At the r²SCAN level, In2Ga3P3Te3 (Pmm2) shows a mean atomic volume of 26.9 A^3/atom.

At the GGA-PBEsol level, zinc-blende beryllium monosulfide shows a mean atomic volume of 14.1 A^3/atom.

According to AM05, BaBrHO (P6$_{3}$mc) has a mean atomic volume of 23.6 A^3/atom.

According to GGA-PBEsol, TiRhPdCu (Pmmm) has a mean atomic volume of 13.5 A^3/atom.

At the AM05 level, KPbSb (P6$_{3}$mc) shows a mean atomic volume of 37.9 A^3/atom.

According to HISS+SOC, Pb$_{3}$SeSnTe$_{3}$ (P4/mmm) (biaxial ε$_{∥}$ = +1%, (001) plane) has a mean atomic volume of 32.8 A^3/atom.

At the GGA-PBEsol level, AlAsGaSb (P3m1) shows a mean atomic volume of 25.7 A^3/atom.

According to HSE12, ZnZr3O (Pm-3m) has a mean atomic volume of 17.1 A^3/atom.

According to r2SCAN-L, FeGaPb (F$\bar{4}$3m) (remark: not the ground state) has a mean atomic volume of 20.5 A^3/atom.

According to SCAN+rVV10, AuILi$_{2}$ (Fm$\bar{3}$m) has a mean atomic volume of 21.3 A^3/atom.

At the r2SCAN+D3(BJ) level, 2H-tungsten(IV) sulfide (P6$_{3}$/mmc) (-1% strain applied along the [1$\bar{1}$00] axis) shows a mean atomic volume of 17.9 A^3/atom. In the lab, unstrained WS2 (P63/mmc) shows a volume of 17.68 Å³/atom (diffraction).

At the LDA level, D03 Fe$_{3}$Ge shows a mean atomic volume of 10.9 A^3/atom. Measurements on Fe3Ge (P63/mmc) find a volume of 12.21 Å³/atom (diffraction).